DFT results

formula	space group	case	experiment	method	remark	result
CoHfO₃	No. 161	on the lattice of MnHfO3	-	PBE	doubtful: the run may have ended in a false, metastable or unconverged electronic or spin state	average nearest-neighbour interatomic distance 2.090 Å; Co-site bond length averaged over the 3 nearest neighbours 2.145 Å
HfW₃Mo₂N₆	No. 12	-1.2% biaxial strain in the (001) plane	-	PBE	-	volume per atom 10 Å³/atom
Cu₂BaO₂	No. 141	-	-	PBE	doubtful: it includes the strain energy of another functional's geometry	formation energy -1.3 eV atom⁻¹
B1 tantalum monocarbide	-	-	-	PBEsol+SOC	-	density of states N(E) averaged over approximately EF ± 0.2 eV 0.316 states/eV per atom; mean carrier speed at the Fermi energy 9.476 10⁵ m/s
La₂ScTiO₆	No. 123	-	-	PBEsol	-	magnetic moment per atom 0.0 Bohr magnetons per atom
Pb₂SnHf₃O₉	No. 123	-	-	SevenNet-l3i5 (machine-learned potential)	-	minimum optical phonon frequency ω_min at the Γ point (imaginary modes negative) -130.2 cm-1
InGaPSb	No. 25	-	-	PBEsol	-	G_Hill 30.10 GPa; modulus of elasticity (Hill average) 76.89 GPa; Poisson's ratio from the Hill-averaged bulk and shear moduli 0.277; HV (empirical estimate) 4.545 GPa; isotropic aggregate VP 4.327 km/s; S-wave velocity of the polycrystalline material 2.402 km/s
ordered Sn₀.₇₅Si₀.₂₅C	No. 215	-	-	LDA	-	second-order elastic constant C44 140.1 GPa; Poisson's ratio from the Hill-averaged bulk and shear moduli 0.232; HV (empirical estimate) 16.04 GPa; isotropic aggregate VP 6.896 km/s; S-wave velocity of the polycrystalline material 4.073 km/s; Debye temperature (elastic) 557.3 K
wurtzite cuprous chloride	-	-	volume 21.25 Å³/atom (diffraction)	GFN1-xTB (tight binding)	-	volume per atom 21 Å³/atom
TaWN₂	No. 8	-1.6% biaxial strain in the (001) plane	-	PBEsol	-	density of states N(E) averaged over approximately EF ± 0.4 eV 0.377 states/eV per atom; strain-induced change in total energy 11.06 meV per atom; average in-plane stress (σxx + σyy)/2 (tensile > 0) -9.038 GPa
La₂ZnNbO₆	No. 123	-	-	rSCAN	-	density of states N(E) averaged over approximately EF ± 0.2 eV 0.377 states/eV per atom
InB₅N₅P	No. 8	-	-	PET-MAD-S 1.6+D3(BJ) (machine-learned potential)	without LO-TO splitting	top zone-centre optical mode 1395 cm-1